First-principles data

| crystal | space group | system | experiment | method | remark | result |
|---|---|---|---|---|---|---|
| Sr<sub>2</sub>CaSe<sub>3</sub> | Cmcm, no. 63 | [001]–[010] shear strain: +3.38% | - | GGA-PBEsol | - | directionally averaged hole effective mass (harmonic mean) 0.333 m_e; E<sub>strain</sub> 2.474 meV atom⁻¹; shear stress component 0.818 GPa |
| AgCu<sub>7</sub> | P-6m2, no. 187 | under 12 GPa pressure | - | GGA-PBEsol | - | average volume per atom 12.3 Å^3/atom |
| CsCdGaP2 | #12 | - | - | r²SCAN | - | mean distance d<sub>avg</sub> of the 6 nearest atoms from the Ga site 2.682 Å |
| In<sub>2</sub>Ga<sub>2</sub>GeO<sub>8</sub> | C2/m, no. 12 | -3% (001) biaxial strain | - | r²SCAN | - | effective mass of electrons 0.27 m_e |
| Au<sub>8</sub>Ag<sub>3</sub> | C2/m, no. 12 | -1.5% (001) biaxial strain | - | HSE | - | calculated E<sub>gap</sub> 0.00 eV |
| CuPd4In | Cmmm | - | - | r²SCAN | - | K<sub>0</sub> 162 GPa |
| NaPuCO5 | P63/mmc | +3.6% biaxial (11-20) strain at constant perpendicular cell length | - | HSE | - | magnetic moment per atom 0.38 μB per atom |
| WMo2Se6 | P-6m2 | - | - | HSE06+D3 | - | calculated E<sub>gap</sub> 1.54 eV |
| Pb<sub>2</sub>Sc<sub>2</sub>S<sub>3</sub>Po<sub>2</sub> | P-3m1, no. 164 | - | - | r2SCAN+rVV10 | - | elastic stiffness c44 7.84 GPa; isotropic Poisson ratio (VRH) 0.368 |
| Ti2Ni4ZnAl | P-3m1 | on the lattice of Hf2Ni4ZnAl | - | optB88-vdW | - | calculated E<sub>gap</sub> 0.00 eV |
| Sb<sub>2</sub>PTe<sub>3</sub> | Cm, no. 8 | - | - | r2SCAN+D3(BJ) | - | ρ 6.043 g/cm^3; average nearest-neighbour interatomic distance 2.776 Å; unit-cell edge length a 48.92 Å; unit-cell edge length b 4.146 Å; c-axis length 7.189 Å; conventional unit cell angle β 97.71 ° |
| Ti<sub>6</sub>TlInN<sub>2</sub> | P4/mmm, no. 123 | - | - | TPSS | doubtful: it includes the strain energy of another functional's geometry | E<sub>form</sub> -0.87 eV atom⁻¹ |
| Fe12Al3Ga | Imm2 | spins alternating (010) planes | - | HLE17 | - | calculated E<sub>gap</sub> 0.00 eV |
| La<sub>3</sub>Y<sub>2</sub>ScO<sub>9</sub> | P3m1, no. 156 | - | - | BEEF-vdW | - | calculated lowest direct bandgap 3.381 eV |
| LaNiO6Br | P312 | spins up-up-down | - | LDA | doubtful: this method may have relaxed the cell to another structure than the given one | highest spin moment of any atom 0.000 μ_B; ΔE with respect to the FM-start solution 0.000 meV per Ni atom |
| CsCrTe<sub>2</sub> | R3m, no. 160 | - | - | GGA-PBEsol | - | effective mass of electrons 0.33 m_e |
| C12H14N4O2 | P21/c | at 4.5 GPa | C12H14N4O2 (P21/c) at ambient pressure: volume 9.33 Å³/atom (288 K, diffraction) | rVV10 | - | average volume per atom 7.4 Å^3/atom |
| AgZnGaSe<sub>3</sub> | Cm, no. 8 | uniaxial [010] strain of +1.5% | - | AM05 | doubtful: the gap is so narrow that the bands may be crossed or inverted | calculated lowest direct bandgap 0.096 eV |
| Sr4GaSi3 | Pmm2 | - | - | GGA-PBEsol | - | E<sub>form</sub> -0.49 eV atom⁻¹ |
| MgHgZn<sub>3</sub>Se<sub>5</sub> | Imm2, no. 44 | - | - | GGA-PBEsol | - | average volume per atom 24.4 Å^3/atom |
| Ni<sub>3</sub>PdPt<sub>4</sub>Pb<sub>4</sub> | I4mm, no. 107 | -3% (100) biaxial strain | - | PET-OMat-S (machine-learned potential) | - | E<sub>strain</sub> 10.04 meV atom⁻¹; mean in-plane normal stress in the tension-positive convention -3.402 GPa |
| MgCu2-type PuAl<sub>2</sub> | - | - | formation enthalpy -140 kJ/mol | MACE-MPA-0 (machine-learned potential) | not the ground state | E<sub>form</sub> -0.42 eV atom⁻¹ |
| AlCoAg14 | Cmmm | - | - | PET-OMat-S (machine-learned potential) | - | VRH shear modulus G 24.33 GPa; Hill-averaged Young's modulus 67.14 GPa; isotropic Poisson ratio (VRH) 0.380; longitudinal sound velocity v<sub>l</sub> (polycrystalline) 3.615 km s⁻¹; polycrystalline transverse sound velocity 1.591 km s⁻¹; θ<sub>D</sub> from the mean sound velocity 207.0 K |
| TaI<sub>3</sub>Br | C2/m, no. 12 | - | - | evGW0@r2SCAN | - | calculated E<sub>gap</sub> 1.68 eV |
| ZnTe | P6<sub>4</sub>22, no. 181 | - | ZnTe (F-43m): band gap 2.2 eV (approximate) | LDA | - | calculated E<sub>gap</sub> 0.21 eV |
| C<sub>19</sub>Cr<sub>2</sub>Fe<sub>3</sub>O<sub>19</sub>Sb<sub>2</sub> | P-1, no. 2 | - | - | r²SCAN | doubtful | directionally averaged hole effective mass (harmonic mean) 4.095 m_e |
| SiCl<sub>4</sub> | I-43m, no. 217 | under 1.5 GPa pressure | - | MN15-L | - | directionally averaged hole effective mass (harmonic mean) 1.716 m_e |
| Pb<sub>3</sub>Hg<sub>2</sub>S<sub>4</sub>Te | Imm2, no. 44 | - | - | GGA-PBEsol | doubtful: it relaxed to a cell whose proportions differ from the given one's by over 8% | average volume per atom 32.7 Å^3/atom |
| Ca2LaRuO6 | #2 | - | - | HSE | doubtful | calculated E<sub>gap</sub> 2.21 eV |
| TiPdGe | P-62m, no. 189 | - | - | AM05 | - | DOS within ~0.2 eV of E<sub>F</sub> 0.548 states/eV per atom |
| Co2FePd | P4/nmm | - | - | HSE | - | calculated E<sub>gap</sub> 0.00 eV |
| AlMo | R-3m, no. 166 | - | - | GGA-PBEsol | - | average volume per atom 15.3 Å^3/atom |